Q: What does EAM (force field) give for CoCu3Al5 in P2/m?
A: The Hill shear modulus is 23.10 GPa, the Young's modulus (Voigt–Reuss–Hill average) is 64.00 GPa, the ν (Hill average) is 0.386, the polycrystalline longitudinal sound velocity is 5.402 km/s, the polycrystalline transverse sound velocity is 2.332 km/s and the θ_D^el is 306.9 K.

Q: What does PBE+D3 give for rhombohedral LiBiF4 in R-3m, No. 166?
A: The Hill shear modulus is 17.56 GPa, the Young's modulus (Voigt–Reuss–Hill average) is 47.20 GPa, the elastic stiffness coefficient c11 is 106.0 GPa, the elastic stiffness coefficient c12 is 63.41 GPa and the elastic stiffness coefficient c13 is 33.85 GPa.

Task: estimate the GGA-PBEsol result for monoclinic In2GaPAs2 in Cm, No. 8.
Answer: Hill shear modulus 32.37 GPa, Young's modulus (Voigt–Reuss–Hill average) 82.82 GPa, ν (Hill average) 0.279, estimated Vickers hardness (empirical correlation) 4.889 GPa, polycrystalline longitudinal sound velocity 4.488 km/s and polycrystalline transverse sound velocity 2.484 km/s

Task: estimate the SevenNet-0 (machine-learned potential) result for rhombohedral MgZn4O5 in R3m, No. 160.
Answer: Hill shear modulus 38.55 GPa, Young's modulus (Voigt–Reuss–Hill average) 104.9 GPa, elastic stiffness coefficient c11 197.0 GPa, elastic stiffness coefficient c12 99.04 GPa, elastic stiffness coefficient c13 83.01 GPa and elastic stiffness coefficient c33 210.3 GPa

Task: estimate the PET-OMat-S (machine-learned potential) result for zincblende SiSn.
Answer: Hill shear modulus 36.53 GPa, Young's modulus (Voigt–Reuss–Hill average) 88.91 GPa, energy relative to the R-3m phase -98.50 meV/atom, ν (Hill average) 0.217, estimated Vickers hardness (empirical correlation) 5.515 GPa and polycrystalline longitudinal sound velocity 4.817 km/s

Task: estimate the MACE-MPA-0 (machine-learned potential) result for tetragonal Fe4RhCo3 in P4/mmm, No. 123.
Answer: Hill shear modulus 98.49 GPa, Young's modulus (Voigt–Reuss–Hill average) 255.8 GPa, elastic stiffness coefficient c11 365.4 GPa, elastic stiffness coefficient c12 93.95 GPa, elastic stiffness coefficient c13 173.3 GPa and elastic stiffness coefficient c33 292.8 GPa

Task: estimate the PET-OMAD-S (machine-learned potential) result for ScInYN3 in P-3m1.
Answer: Hill shear modulus 109.5 GPa, Young's modulus (Voigt–Reuss–Hill average) 271.5 GPa, elastic stiffness coefficient c11 333.8 GPa, elastic stiffness coefficient c12 101.8 GPa, elastic stiffness coefficient c13 90.19 GPa and elastic stiffness coefficient c33 330.8 GPa

Q: What does CHGNet 0.3.0 (machine-learned potential) give for cubic WCrO6 in Fm-3m, No. 225?
A: The Hill shear modulus is 63.40 GPa, the Young's modulus (Voigt–Reuss–Hill average) is 170.2 GPa, the elastic stiffness coefficient c11 is 363.0 GPa, the elastic stiffness coefficient c12 is 87.89 GPa, the elastic stiffness coefficient c44 is 35.50 GPa and the ν (Hill average) is 0.342.

Q: What does GGA-PBE give for trigonal GeSi2C3 in P3m1, No. 156 (keeping the PbSi2C3 lattice)?
A: The Hill shear modulus is 129.5 GPa, the Young's modulus (Voigt–Reuss–Hill average) is 262.1 GPa, the elastic stiffness coefficient c11 is 286.3 GPa, the elastic stiffness coefficient c12 is 10.97 GPa and the elastic stiffness coefficient c13 is -10.92 GPa.

In the lab, HfSiO4 (I41/amd) shows a Young's modulus of 297 GPa (powder, nanoindentation).
Q: What does SevenNet-0 (machine-learned potential) give for cubic hafnium silicate in F-43m, No. 216?
A: The Hill shear modulus is 21.78 GPa, the Young's modulus (Voigt–Reuss–Hill average) is 61.49 GPa, the ν (Hill average) is 0.412, the polycrystalline longitudinal sound velocity is 6.722 km/s, the polycrystalline transverse sound velocity is 2.604 km/s and the θ_D^el is 307.7 K.

Task: estimate the PET-OMAD-S (machine-learned potential) result for Ga2AlP2Sb in P3m1.
Answer: Hill shear modulus 35.90 GPa, Young's modulus (Voigt–Reuss–Hill average) 91.56 GPa, elastic stiffness coefficient c11 118.8 GPa, elastic stiffness coefficient c12 45.52 GPa, elastic stiffness coefficient c13 35.41 GPa and elastic stiffness coefficient c33 141.2 GPa

In experiments on Ge (Fd-3m), the shear modulus is 54.5 GPa (isotropic aggregate from single-crystal elastic constants), the Young's modulus is 141 GPa (orientation average), the C11 is 129 GPa (diamond), the C12 is 48.3 GPa (single crystal, 298 K, adiabatic), the C44 is 67.1 GPa (at room temperature, by ultrasonic waves, on a single crystal) and the Poisson's ratio is 0.28.
Q: What does GFN1-xTB (tight binding) give for diamond-cubic germanium?
A: The Hill shear modulus is 32.91 GPa, the Young's modulus (Voigt–Reuss–Hill average) is 85.26 GPa, the elastic stiffness coefficient c11 is 104.1 GPa, the elastic stiffness coefficient c12 is 52.16 GPa, the elastic stiffness coefficient c44 is 38.57 GPa and the ν (Hill average) is 0.295.